| Formula | Space group | Functional | Remark | Result | observed |
|---|---|---|---|---|---|
| KNbO3 | Amm2 | WC | - | calculated E<sub>g</sub> (direct) 2.932 eV | - |
| Na2LiSe3 | Cm | PBEsol+D3(BJ) | doubtful: it includes the strain energy of another functional's geometry | formation energy -0.8 eV atom⁻¹ | - |
| cubic Y<sub>3</sub>AlO | Pm-3m, No. 221 | MACE-MPA-0 (machine-learned potential) | - | mean atomic volume 22 Å³ per atom | - |
| PdGe | P213 | optB88-vdW | - | mean atomic volume 17 Å³ per atom | PdGe (Pnma): volume 15.75 Å³/atom (diffraction) |